DFT results

* RbVBr$_{3}$ [P6$_{3}$/mmc, no. 194], -0.75% uniaxial strain along [1-100]: GGA-PBEsol largest local spin magnetic moment μ$_{spin}$ 2.589 Bohr magnetons, total energy per atom referenced to zero strain 0.161 meV per atom, axial stress under uniaxial loading (tensile positive) -0.202 GPa; vs measured: unstrained RbVBr3 (P63/mmc): ordered moment 1.53 μB (for V, neutron diffraction)
* HfPt$_{6}$Ge$_{6}$ [P6/mmm, no. 191]: MS0 (remark: doubtful: it includes the strain energy of another functional's geometry) E$_{form}$ -0.29 eV atom⁻¹
* B$_{2}$O$_{3}$-I, started as P31: MACE-MPA-0 (machine-learned potential) mean atomic volume 10.2 Å³/atom; vs measured: volume 9.05 Å³/atom (diffraction)
* PdLi$_{8}$ [I4/mmm, no. 139]: BEEF-vdW calculated VBM–CBM gap 0.00 eV
* Mg$_{3}$Au$_{4}$Al [I4/mmm, no. 139]: r²SCAN mean atomic volume 17.1 Å³/atom
* Ag$_{2}$PbSiO$_{4}$ [I$\bar{4}$, no. 82], at 16 GPa: PBE0 calculated smallest valence-to-conduction band gap at the same k-point 3.199 eV
* Ga$_{2}$Al$_{3}$AsSb$_{4}$ [Cm, no. 8], +2% uniaxial strain along [010]: HSE longest Sb–X distance (X = first-shell neighbor) 2.679 Å, mean strain normal to the load axis -0.479 %
* Cd$_{3}$Lu$_{4}$Ga [P4/mmm, no. 123]: PET-OMAD-S (machine-learned potential) elastic tensor component C$_{44}$ 45.29 GPa, polycrystalline Poisson's ratio ν (Hill average) 0.330, polycrystalline P-wave velocity 3.204 km/s, polycrystalline transverse sound velocity 1.613 km/s, Θ$_{D}$ (elastic) 190.0 K
* AlW$_{3}$ [Immm, no. 71]: GGA-PBEsol D(E) averaged from about 0.2 eV below to about 0.2 eV above E$_{F}$ 0.654 states/eV per atom, average electron speed at the Fermi level 4.095 10⁵ m/s
* Mo3W3Si2 [R32], +2% biaxial strain in the (0001) plane: HSE calculated VBM–CBM gap 0.00 eV
* B$_{2}$PN [Amm2, no. 38]: rSCAN calculated VBM–CBM gap 0.62 eV
* LaCuO3 [Pm-3m], at 16 GPa: r²SCAN mean atomic volume 10.6 Å³/atom; vs measured: LaCuO3 (P4/mmm) at ambient pressure: volume 11.59 Å³/atom (diffraction)
* VRu$_{2}$HfN$_{4}$ [P3m1, no. 156]: PBEsol+DMFT largest long-lived d-shell local moment in the paramagnetic state 0.227 Bohr magnetons, maximum equal-time d-shell moment 1.625 Bohr magnetons, mass enhancement factor 1.183
* K$_{2}$TeF$_{2}$Cl$_{4}$ [I4/mmm, no. 139]: HSE calculated VBM–CBM gap 3.55 eV
* Bi$_{4}$Sb$_{3}$Se [Pm, no. 6], on the lattice of Bi4As3Se: GGA-PBEsol D(E) averaged from about 0.2 eV below to about 0.2 eV above E$_{F}$ 0.434 states/eV per atom
* MnPt$_{4}$Cu$_{3}$ [Pmmm, no. 47]: r²SCAN mean atomic volume 13.8 Å³/atom
* alpha-Y$_{2}$Si$_{2}$O$_{7}$ [P$\bar{1}$, no. 2], +1% uniaxial strain along [001], other dimensions held: r²SCAN total energy per atom referenced to zero strain 0.775 meV per atom, axial stress under uniaxial loading (tensile positive) 2.039 GPa
* W$_{2}$Co$_{4}$CuNi [P4/nmm, no. 129]: MACE-MPA-0 (machine-learned potential) E$_{form}$ 0.02 eV atom⁻¹
* Ba$_{3}$ZrTi$_{2}$O$_{9}$ [P$\bar{3}$m1, no. 164]: rigid-ion Morse (force field) mean atomic volume 13.4 Å³/atom
* MnZnF4 [Pnc2]: GGA-PBEsol (remark: not the ground state) net magnetization 0.83 μB per atom
* ZrSe2 [R-3m]: DFT-LDA bulk modulus B 35 GPa
* ε-MoO$_{3}$, +1.5% uniaxial strain along [100]: M08-SO calculated smallest valence-to-conduction band gap at the same k-point 7.643 eV; vs measured: MoO3 (orthorhombic alpha-MoO3, Pnma): smallest direct gap 3.2 eV (nanostructure, diffuse reflectance spectroscopy)
* BaSc$_{2}$S$_{4}$O$_{12}$ [P$\bar{1}$, no. 2]: r²SCAN E$_{form}$ -2.30 eV atom⁻¹
* La5SbBi4 [I4/m]: BEEF-vdW D(E) averaged from about 0.2 eV below to about 0.2 eV above E$_{F}$ 0.115 states/eV per atom
* Pt2Cu2Zn [R-3m]: r²SCAN calculated density 14.22 g/cm^3, mean nearest-neighbour (NN) spacing 2.591 Å, a-axis length 2.700 Å, c-axis lattice parameter 32.33 Å, mean distance between the zinc site and the 12 closest atoms 2.629 Å
* Ag$_{5}$Al [Cmmm, no. 65]: r²SCAN E$_{form}$ -0.02 eV atom⁻¹
* NiGeO3 [R32], R32 order with 88% unlike pairs: PET-OMat-S (machine-learned potential) (remark: not the ground state) modulus of rigidity (Hill average) 99.71 GPa, VRH-averaged elastic modulus E 255.1 GPa, maximum zone-centre phonon frequency ω$_{max}$ of the modelled cell 687.1 cm^-1, E$_{rel}$ (reference: R$\bar{3}$ ordering, 25% unlike pairs) 72.25 meV per atom, polycrystalline Poisson's ratio ν (Hill average) 0.279, polycrystalline P-wave velocity 7.328 km/s
* Cd$_{2}$Ge$_{2}$PAs$_{3}$ [C2, no. 5]: SevenNet-l3i5 (machine-learned potential) E$_{form}$ -0.10 eV atom⁻¹
* La$_{4}$SiGeBr$_{4}$ [P2/m, no. 10], +3.6% shear strain between [100] and [010]: rev-vdW-DF2 (remark: doubtful: the gap is so narrow that the bands may be inverted) m$_{h}$* (harmonic average over directions) 0.835 mₑ
* CuZnP$_{2}$O$_{7}$ [C2/m, no. 12]: GGA-PBEsol (remark: not the ground state) net magnetization 0.09 μB per atom
* ordered Bi$_{2}$Se$_{1.5}$Te$_{1.5}$ [R3m, no. 160]: DFT-LDA (remark: doubtful: the gap is so narrow that the bands may be crossed or inverted) calculated smallest valence-to-conduction band gap at the same k-point 0.043 eV
* Sc$_{4}$SbTe$_{4}$ [I4/m, no. 87], on the lattice of Sc4AsTe4: r²SCAN mean nearest-neighbour (NN) spacing 2.846 Å, mean distance between the antimony site and the 4 closest atoms 2.798 Å